Simulation summary

Q: What does LDA give for a neutral H interstitial in K2HN3C3O3 (No. 63) (24-atom simulation cell)?
A: The calculated widest gap near the Fermi level is 3.743 eV and the calculated gap between filled and empty levels is 0.404 eV.
In experiments on undoped K2HN3C3O3 (Cmcm), the optical gap is 4.94 eV (UV absorption cut-off edge).

Q: What does r²SCAN+D3(BJ) give for Ca2Cu2Si (No. 15)?
A: The density of states within about 0.2 eV of the Fermi level is 0.302 states/eV per atom.

Task: estimate the r²SCAN result for ZrNbMoIr (No. 216).
Answer: density of states within about 0.4 eV of the Fermi level 0.447 states/eV per atom

Q: What does PET-MAD-S 1.6 (machine-learned potential) give for a (100) slab of Sr2Sc2Bi2S (No. 139) (4.9 Å thick film)?
A: The surface energy is 0.69 J/m².

Q: What does HSE06 give for Ag substituting for Au in BaAu4Bi (F-43m) (1 in 16)?
A: The substitution energy is 0.09 eV.

Q: What does LDA give for the (100) surface of SrCoRuGe2 (I-4m2) (8.2 Å film)?
A: The electron affinity is 4.20 eV.

Q: What does HSE06 give for N substituting for O in Ca6Mg2O (No. 225) (on 1 of 4 sublattice sites)?
A: The substitution energy is 3.06 eV.

Q: What does HSE06 give for La4Pt2Pd6Al7Ni (No. 5) (close dopant pair)?
A: The density of states within about 0.4 eV of the Fermi level is 0.556 states/eV per atom.

Task: estimate the r²SCAN+SOC result for a neutral Sb vacancy defect (site 1 of 2) in ordered InP0.5Sb0.5 (No. 164) (vs. pure elements, 36 atoms/cell).
Answer: formation energy 0.18 eV

Task: estimate the PBEsol result for a (100) slab of Ti5Cr (No. 65) (6.7 Å thick film).
Answer: work function 4.54 eV

Q: What does HSE06 give for a (110) slab of Sc5Ir4Pd (No. 123) (4.5 Å thick film)?
A: The work function is 3.80 eV.

Q: What does PBEsol give for a neutral Rb interstitial in Rb2GeAs2 (No. 72) (vs. pure elements, 30 atoms/cell)?
A: The formation energy is 0.83 eV.

Q: What does r²SCAN give for a (001) slab of CuPtBiS3 (No. 19) (12.5 Å thick film)?
A: The calculated smallest direct gap is 0.843 eV.

Q: What does TPSS give for TiAl2 (Pmmn)?
A: The density of states within about 0.4 eV of the Fermi level is 0.724 states/eV per atom.

Q: What does EAM (force field) give for Fe2Co5Ni4Pd (C2/m)?
A: The transverse speed of sound in a polycrystal is 2.541 km/s and the elastic Debye temperature is 376.3 K.

Q: What does r²SCAN give for the (110) surface of NbRhAu (I4mm) (4.7 Å film)?
A: The work function is 4.72 eV.